First-principles data

Compound & Symmetry & System & observed & Theory & Remark & Result \\
\hline
monoclinic Mg$_2$CdZnSe$_4$ & Cm & +0.8% biaxial strain in the (001) plane & - & DD-r²SCANH & - & theoretical smallest direct gap 3.233 eV \\
monoclinic MgWO$_4$ (magnesium wolframate) & C2/c & - & - & rVV10 & doubtful & hole mass (harmonic mean over directions) 1.457 m_e \\
NaLiScMnSe4 & P2/m & - & - & DFT-HSE06 & - & formation energy -1.3 eV/atom \\
monoclinic Ca$_3$WO$_6$ (tricalcium tungstate) & P2$_1$/c & -1.2% biaxial strain in the (100) plane & unstrained Ca3WO6 (P21/c): volume = 12.91 Å³/atom (diffraction) & r²SCAN+D3(BJ)-ATM & - & volume 13 Å³/atom \\
Cd5MgS4TeSe & Pm & - & - & TASK & - & electron effective mass 0.22 m_e \\
cubic FeGaSi & F$\bar{4}$3m & - & - & DFT-PBEsol & - & bulk modulus 156 GPa \\
orthorhombic Pb$_3$SnS$_2$Se$_2$ & Cmmm & at 4 GPa & - & DFT (LDA) & - & lowest optical phonon at the zone centre (negative if imaginary) 23.32 cm⁻¹ \\
HfPd2Al & P63/mmc & - & - & PET-MAD-S 1.6 (machine-learned potential) & - & volume 17 Å³/atom \\
hexagonal NbIrCo & P6$_3$/mmc & at 12 GPa & - & DFT-HSE06 & without LO-TO splitting & highest zone-center phonon 267 cm-1 \\
rhombohedral Pb$_5$S$_2$Se$_3$ & R3m & - & - & DFT-r2SCAN & - & formation energy -0.5 eV/atom \\
Si3GeSn2 & I-4m2 & - & - & DFT-r2SCAN & - & formation energy 0.1 eV/atom \\
tetragonal CaCuAs & P4/nmm & - & - & DFT-PBEsol & - & density of states within about 0.4 eV of the Fermi level 0.133 states/eV per atom \\
MgAl2O4 spinel & Fd-3m & -4.5% uniaxial strain along [111] & - & DFT-HSE06 & - & theoretical band gap 7.1 eV \\
orthorhombic Zn$_3$CdO$_4$ & Pmmm & - & - & DFT-PBEsol & - & bulk modulus 173 GPa \\
tetragonal NbCu$_3$ & P4/nmm & - & - & DFT-PBEsol & - & lowest optical phonon at the zone centre (negative if imaginary) 68.92 cm⁻¹ \\
InAl3N4 & P3m1 & +3% uniaxial strain along [0001] & - & DFT-r2SCAN & - & volume 12 Å³/atom \\